Task: estimate the DFT-HSE06 result for Na2Pb2S3 [C2/m] (remark: without LO-TO splitting).
Answer: highest Γ-point phonon frequency 258 cm^-1

Q: What does SevenNet-l3i5 (machine-learned potential) give for GeMgO$_{6}$Sc$_{2}$ [P-3m1] (-1.6% biaxial strain in the (0001) plane) (remark: without LO-TO splitting)?
A: The highest Γ-point phonon frequency is 786 cm^-1.

Task: estimate the SevenNet-l3i5 (machine-learned potential) result for MgPb$_{2}$Sn$_{2}$Te$_{5}$ [R3m] (remark: without LO-TO splitting).
Answer: highest Γ-point phonon frequency 173 cm^-1

Q: What does SevenNet-l3i5 (machine-learned potential) give for InGa2AlSb4 [P-42m] (+2% biaxial strain in the (001) plane) (remark: without LO-TO splitting)?
A: The highest Γ-point phonon frequency is 250 cm^-1.

Task: estimate the DFT-PBEsol result for ordered Ba$_{0.8}$Ca$_{0.2}$Te [I4/mmm] (+1.6% biaxial strain in the (110) plane) (remark: without LO-TO splitting).
Answer: highest Γ-point phonon frequency 154 cm^-1

Q: What does DFT-PBEsol give for Zn5S2Se2Te [Imm2] (remark: without LO-TO splitting)?
A: The highest Γ-point phonon frequency is 305 cm^-1.

Q: What does EAM (force field) give for Au$_{3}$Pt [C2/m] (+2.4% biaxial strain in the (001) plane, other dimensions held) (remark: without LO-TO splitting)?
A: The highest Γ-point phonon frequency is 113 cm^-1.

Q: What does PET-OMat-S (machine-learned potential) give for CoGaMn [I4mm] (remark: without LO-TO splitting)?
A: The highest Γ-point phonon frequency is 257 cm^-1.

Q: What does GFN1-xTB (tight binding) give for Ag$_{4}$Br$_{5}$Na [I4/mmm] (+1.6% biaxial strain in the (001) plane, other dimensions held) (remark: without LO-TO splitting)?
A: The highest Γ-point phonon frequency is 165 cm^-1.

Q: What does PET-OMat-S+D3(BJ) (machine-learned potential) give for Mg3ZnSn2O8 [P-3m1] (remark: without LO-TO splitting)?
A: The highest Γ-point phonon frequency is 715 cm^-1.

Q: What does DFT-HSE06 give for ordered Cd$_{0.6}$Zn$_{0.4}$Se$_{0.4}$Te$_{0.6}$ [R3m] (-1.5% biaxial strain in the (0001) plane) (remark: without LO-TO splitting)?
A: The highest Γ-point phonon frequency is 220 cm^-1.

Q: What does DFT-PBEsol give for ordered In$_{0.75}$Al$_{0.25}$As$_{0.5}$Sb$_{0.5}$ [P3m1] (-1% uniaxial strain along [0001]) (remark: without LO-TO splitting)?
A: The highest Γ-point phonon frequency is 331 cm^-1.

Task: estimate the DFT-r2SCAN result for indium phosphide [Fm-3m] (on the lattice of ScP) (remark: without LO-TO splitting).
Answer: highest Γ-point phonon frequency 217 cm^-1
Experiment gives InP (F-43m) a highest zone-centre phonon of 304 cm⁻¹ (at room temperature, by Raman scattering, on a single crystal).

Task: estimate the rVV10 result for S$_{2}$Se$_{2}$SnTi [Pm] (at 4 GPa) (remark: without LO-TO splitting).
Answer: highest Γ-point phonon frequency 320 cm^-1

Task: estimate the DFT-PBEsol result for C$_{2}$TiV [R3m] (remark: without LO-TO splitting).
Answer: highest Γ-point phonon frequency 704 cm^-1

Q: What does DFT-PBEsol give for CdGa$_{4}$P$_{4}$Se [R3m] (+1% uniaxial strain along [0001]) (remark: without LO-TO splitting)?
A: The highest Γ-point phonon frequency is 363 cm^-1.

Task: estimate the DFT-HSE06 result for ZrPd2P2 [P-3m1] (remark: without LO-TO splitting).
Answer: highest Γ-point phonon frequency 329 cm^-1

Task: estimate the DFT-HSE06 result for Au$_{2}$RhSc [P4/mmm] (+1.5% uniaxial strain along [110]) (remark: without LO-TO splitting).
Answer: highest Γ-point phonon frequency 222 cm^-1

Q: What does DFT-PBEsol give for MgBeSn2P4 [I-4] (remark: without LO-TO splitting)?
A: The highest Γ-point phonon frequency is 543 cm^-1.

Task: estimate the MACE-MPA-0 (machine-learned potential) result for ordered Zr$_{0.25}$Ti$_{0.75}$Si [Cm] (remark: without LO-TO splitting).
Answer: highest Γ-point phonon frequency 420 cm^-1

Q: What does rVV10 give for beta-GaSe [P63/mmc] (remark: without LO-TO splitting)?
A: The highest Γ-point phonon frequency is 287 cm^-1.
Experimentally, GaSe (P63/mmc) has a highest zone-centre phonon of 306.4 cm⁻¹ (hexagonal layered (beta), single crystal, Raman scattering).

Task: estimate the MACE-MPA-0 (machine-learned potential) result for AgBTi [Cmcm] (remark: without LO-TO splitting).
Answer: highest Γ-point phonon frequency 797 cm^-1

Q: What does rVV10 give for bromosilane [Cmc2$_{1}$] (at 4 GPa) (remark: without LO-TO splitting)?
A: The highest Γ-point phonon frequency is 2297 cm^-1.

Q: What does PET-OMat-S (machine-learned potential) give for CdPb$_{2}$SnTe$_{4}$ [R-3m] (remark: without LO-TO splitting)?
A: The highest Γ-point phonon frequency is 122 cm^-1.

Q: What does DFT-PBEsol give for AuMoZr$_{2}$ [Fm-3m] (remark: without LO-TO splitting)?
A: The highest Γ-point phonon frequency is 194 cm^-1.

Q: What does MACE-MPA-0+D3(BJ) (machine-learned potential) give for InN$_{4}$Sc$_{2}$Y [R3m] (remark: without LO-TO splitting)?
A: The highest Γ-point phonon frequency is 593 cm^-1.

Q: What does SevenNet-l3i5+D3(BJ) (machine-learned potential) give for As$_{2}$O$_{8}$PtSr [C2/m] (remark: without LO-TO splitting)?
A: The highest Γ-point phonon frequency is 886 cm^-1.

Task: estimate the DFT-PBEsol result for hcp silver [P6$_{3}$/mmc] (+2% biaxial strain in the (11-20) plane, other dimensions held) (remark: without LO-TO splitting).
Answer: highest Γ-point phonon frequency 150 cm^-1

Q: What does DFT-PBEsol give for wurtzite CdS [P63mc] (remark: without LO-TO splitting)?
A: The highest Γ-point phonon frequency is 295 cm^-1.
Experiment gives CdS (F-43m) a highest zone-centre phonon of 246 cm⁻¹ (film, 4.1 nm, 100 K, in situ resonant Raman).

Q: What does SevenNet-0 (machine-learned potential) give for AgMgPtZr [F-43m] (remark: without LO-TO splitting)?
A: The highest Γ-point phonon frequency is 239 cm^-1.

Q: What does DFT-PBEsol give for AsBr2ClSr3 [P4/mmm] (remark: without LO-TO splitting)?
A: The highest Γ-point phonon frequency is 166 cm^-1.

Q: What does DFT-r2SCAN give for L12 Ni$_{3}$Sn [Pm-3m] (-0.8% uniaxial strain along [001]) (remark: without LO-TO splitting)?
A: The highest Γ-point phonon frequency is 264 cm^-1.